First-principles data

Crystal; Symmetry; Theory; Mean atomic volume [A^3/atom]; lab value
Pt2BiP3; P2_1, No. 4; PBEsol; 17.7; -
Pb3Si3N8; P-6, No. 174; SevenNet-l3i5 (machine-learned potential); 14.3; -
ordered Hf0.5Zr0.5Al3; Cmcm, No. 63; r2SCAN; 17.0; -
InSbSeTe2; R3m; PET-MAD-S 1.6+D3(BJ) (machine-learned potential); 29.7; -
ordered AlP0.25As0.5Sb0.25; Cmmm, No. 65; PBEsol; 18.7; -
Ca2AsCl; P3m1, No. 156; PBE; 30.0; -
BaTaS3; P6_3/mmc, No. 194; PBEsol; 22.6; volume 23.31 Å³/atom (diffraction)
NiAsSe; P213; PET-OMat-S (machine-learned potential); 16.8; volume 16.66 Å³/atom (diffraction)
InAlGaAs3; C222_1, No. 20; PBEsol; 24.4; -
B8P3N5; Cm, No. 8; GFN1-xTB (tight binding); 8.1; -
D03 Fe3Ni; -; PBEsol; 11.1; -
wurtzite HgSe; P63mc; PBEsol; 29.0; HgSe (F-43m): volume 27.98 Å³/atom (diffraction)
ordered Ba0.5Sr0.5Zr0.5Ti0.5O3; I-4, No. 82; PBEsol; 13.2; -
CuO; P4_2/mmc, No. 131; PBEsol; 10.7; CuO (C2/c): volume 9.85 Å³/atom (diffraction)
Si; -; PBEsol; 20.1; volume 20.02 Å³/atom (300 K, diffraction)
EuZn2As2; P-3m1, No. 164; MACE-MPA-0 (machine-learned potential); 22.1; -